Calculated properties

MoWCr₂N₄ (space group Pmm2), +0.75% biaxial strain parallel to (001)
functional: GGA-PBEsol
cell length a: 2.818 Å
b-axis length: 5.462 Å
length of lattice vector c: 4.761 Å
density: 9.966 g/cm³
nearest-neighbor distance averaged over all atoms: 2.068 Å
shortest N–X distance (X in the first shell): 2.052 Å

NbNO (space group I41md), +1.5% biaxial strain in the (001) plane
functional: GGA-PBEsol
cell length a: 3.962 Å
length of lattice vector c: 9.963 Å
density: 5.220 g/cm³
nearest-neighbor distance averaged over all atoms: 1.931 Å
shortest Nb–X distance (X in the first shell): 1.903 Å
longest Nb–neighbour distance in the first coordination sphere: 2.066 Å

Cu₂LiP₂ (space group I4/mmm)
functional: GGA-PBE
cell length a: 3.898 Å
length of lattice vector c: 9.521 Å
density: 4.500 g/cm³
nearest-neighbor distance averaged over all atoms: 2.392 Å
shortest Cu–X distance (X in the first shell): 2.344 Å
longest Cu–neighbour distance in the first coordination sphere: 2.344 Å
experiment: a = 3.887, c = 9.55 Å (diffraction)

Ir₃LaSi₂ (space group P6/mmm)
functional: GGA-PBE
cell length a: 5.657 Å
length of lattice vector c: 3.690 Å
density: 12.53 g/cm³
nearest-neighbor distance averaged over all atoms: 2.598 Å
shortest La–X distance (X in the first shell): 3.266 Å
longest La–neighbour distance in the first coordination sphere: 3.690 Å

ScAlSi2O7 (space group C2), +0.75% biaxial strain in the (100) plane
functional: GGA-PBE
cell length a: 6.310 Å
b-axis length: 8.288 Å
length of lattice vector c: 4.669 Å
density: 3.344 g/cm³
nearest-neighbor distance averaged over all atoms: 1.710 Å
shortest Al–X distance (X in the first shell): 1.925 Å

tetragonal CrB (space group I41/amd)
functional: r²SCAN
cell length a: 2.903 Å
length of lattice vector c: 15.60 Å
density: 6.346 g/cm³
nearest-neighbor distance averaged over all atoms: 1.959 Å
shortest B–X distance (X in the first shell): 1.772 Å
longest B–neighbour distance in the first coordination sphere: 1.772 Å
experiment: a = 2.94, c = 15.72 Å (MoB type (low-temperature modification)), density = 6200 kg/m³ (tetragonal)

InGaPAs (space group Pmm2), +1.5% biaxial strain in the (001) plane
functional: GGA-PBE
cell length a: 4.173 Å
b-axis length: 4.200 Å
length of lattice vector c: 5.798 Å
density: 4.746 g/cm³
nearest-neighbor distance averaged over all atoms: 2.501 Å
shortest In–X distance (X in the first shell): 2.584 Å

CuCoTi₂ (space group P4/mmm)
functional: GGA-PBE
cell length a: 2.973 Å
length of lattice vector c: 6.289 Å
density: 6.519 g/cm³
nearest-neighbor distance averaged over all atoms: 2.605 Å
shortest Ti–X distance (X in the first shell): 2.584 Å
longest Ti–neighbour distance in the first coordination sphere: 3.285 Å